First-principles data

Within DFT-PBEsol, Er2SbO2 [I4/mmm] (at the lattice parameters of La2SbO2) is found to have a near-Fermi-level density of states (DOS, window half-width ≈ 0.2 eV) of 2.654 states/eV per atom, a near-EF spin polarization of -92.06 % and a largest local magnetic moment (spin contribution) of 2.695 μ_B.
Within AM05, Fe6ZnGe [P4/mmm] (ε_biax = +1.6% in the (001) plane) is found to have a total magnetic moment per atom of 1.76 μ_B/atom.
CaMgZn2Al [I-4m2] (ε_biax = -0.75% in the (001) plane) was studied in DFT-HSE06, where its theoretical energy gap equals 0.00 eV.
HfTaInAl [P4mm] was studied in DFT-r2SCAN, where its density equals 11.03 g cm⁻³, its average nearest-neighbor distance equals 2.887 angstrom, its lattice parameter a equals 2.975 angstrom, its c-axis length equals 8.524 angstrom and its average of the 12 shortest interatomic distances from the Ta site equals 2.962 angstrom.
Within N12, Sc6AlN7 [I4/mmm] is found to have a ΔEf of -1.61 eV/atom.
ordered HfS1.5Se0.5 [P-3m1] was studied in B3LYP, where its theoretical energy gap equals 1.93 eV.
Within PET-MAD-S 1.6 (machine-learned potential), Cu4Si [Im-3m] (remark: without LO-TO splitting) is found to have a highest Γ-point phonon frequency of 415 cm^-1.
Within optPBE-vdW, LiSc2TaO6 [R3] (remark: without LO-TO splitting) is found to have a highest Γ-point phonon frequency of 721 cm^-1.
SrAgIn [Imm2] was studied in HSE12s (remark: without LO-TO splitting), where its highest Γ-point phonon frequency equals 131 cm^-1.
Within DFT-r2SCAN, NaZr2PTe2 [R-3m] (at the lattice parameters of NaZr2AsTe2) is found to have a near-Fermi-level density of states (DOS, window half-width ≈ 0.2 eV) of 0.282 states/eV per atom.
hexagonal Ni3Sn (ε_biax = -1.6% in the (10-10) plane) was studied in SevenNet-l3i5 (machine-learned potential) (remark: without LO-TO splitting), where its highest Γ-point phonon frequency equals 275 cm^-1.
Within PET-OMat-S+D3(BJ) (machine-learned potential), Y2CBr2 [R-3m] is found to have a lowest optical-branch frequency at the BZ center (negative for an imaginary mode) of 79.39 cm^-1.
SrCd2H6 [P-31m] was studied in DFT-HSE06, where its theoretical energy gap equals 2.40 eV.
Within DFT-PBEsol, KNaAsH [P3m1] is found to have a lowest optical-branch frequency at the BZ center (negative for an imaginary mode) of 60.99 cm^-1.
Within DFT-r2SCAN, LiBa2AgSb2 [P-6m2] is found to have an atomic volume of 31.9 Å³ per atom.
Within HISS, TaP [I41md] is found to have a theoretical energy gap of 0.00 eV. In experiments on it, the band gap is 0 eV (metallic, no gap).
Mn [Fm-3m] was studied in PET-OMAD-S (machine-learned potential), where its GH equals 79.55 GPa, its E_VRH equals 217.8 GPa, its elastic stiffness c11 equals 319.1 GPa, its elastic stiffness c12 equals 256.5 GPa, its elastic stiffness c44 equals 145.7 GPa and its maximum zone-centre vibrational frequency of the computational cell equals 243.0 cm^-1. When Mn (I-43m) is measured, the shear modulus is 80 GPa. When Mn (α, I-43m) is measured, the Young's modulus is 198 GPa.
AgNaSn2Cl6 [R3] was studied in DFT-r2SCAN, where its theoretical minimum vertical band gap equals 3.861 eV.
TlCaRhI6 [P312] was studied in revPBE0, where its theoretical energy gap equals 2.93 eV.
NbWSSe3 [P3m1] (ε_biax = -1.6% in the (0001) plane) was studied in rVV10, where its lowest optical-branch frequency at the BZ center (negative for an imaginary mode) equals 21.63 cm^-1.
V2W2CN [I-4m2] was studied in DFT-PBEsol, where its elastic stiffness c33 equals 415.6 GPa, its elastic stiffness c44 equals 145.3 GPa, its polarization-averaged intraband plasma energy equals 4.416 eV, its unscreened plasma energy in the basal plane equals 4.483 eV, its Drude plasma energy ħω_p along the c axis equals 4.279 eV and its bulk resistivity × MFP, directional mean equals 10.78 10⁻¹⁶ Ω m².
Within DFT-PBEsol, Al5AgS8 [F-43m] is found to have an atomic volume of 18.3 Å³ per atom.
Within DFT-r2SCAN, MgCd2HgS4 [P3m1] is found to have an electron band mass of 0.15 m_0.
Within revTPSS, PdAg [Fd-3m] (remark: doubtful: it includes the strain energy of another functional's geometry) is found to have a ΔE relative to the CuPt-type structure of 1.27 meV per atom.
LiGeP [P3m1] was studied in DFT (LDA) (remark: without LO-TO splitting), where its highest Γ-point phonon frequency equals 368 cm^-1.
half-Heusler LuNiSb [F-43m] (at 12 GPa) was studied in PET-OMAD-S (machine-learned potential), where its atomic volume equals 18.0 Å³ per atom. In the lab, LuNiSb (F-43m) at ambient pressure shows a volume of 20.04 Å³/atom (diffraction).
Within DFT-PBEsol, InSbO4 [F-43m] (remark: without LO-TO splitting) is found to have a highest Γ-point phonon frequency of 929 cm^-1.
K2ScSbTe3S [Pm] (uniaxial strain ∥ [001]: +2.4%) was studied in DFT-PBEsol, where its strain energy equals 2.215 meV per atom and its applied uniaxial stress (σ > 0 for tension) equals 0.949 GPa.
Within DFT-r2SCAN, MgGa3 [Pm-3m] is found to have an average nearest-neighbor distance of 2.922 angstrom, a lattice parameter a of 4.133 angstrom and an average of the 12 shortest interatomic distances from the Ga site of 2.922 angstrom.
Within WC, χ-WCo3 (uniaxial strain ∥ [0001]: -1%) is found to have a near-Fermi-level density of states (DOS, window half-width ≈ 0.2 eV) of 0.726 states/eV per atom, a near-EF spin polarization of -4.84 % and a largest local magnetic moment (spin contribution) of 0.344 μ_B.
Within DFT-PBEsol, InGaCdO4 [Imma] is found to have a theoretical energy gap of 1.13 eV.
Within DFT-r2SCAN, Cu2CdSnSeSTe2 [Cm] (remark: without LO-TO splitting) is found to have a highest Γ-point phonon frequency of 290 cm^-1.